Crystal & Symmetry & System & Functional & Result & lab value \\
\hline
6H-SiC & P63mc & - & PBEsol & V/N 10.3 A^3/atom & volume = 10.36 Å³/atom (6-layer polytype, diffraction) \\
ordered Hg$_{0.5}$Cd$_{0.5}$S & P3m1, trigonal & on the lattice of HgZnS2 & PBE & mean NN distance 2.469 angstrom; mean Cd-site bond distance (CN = 4) 2.464 angstrom & - \\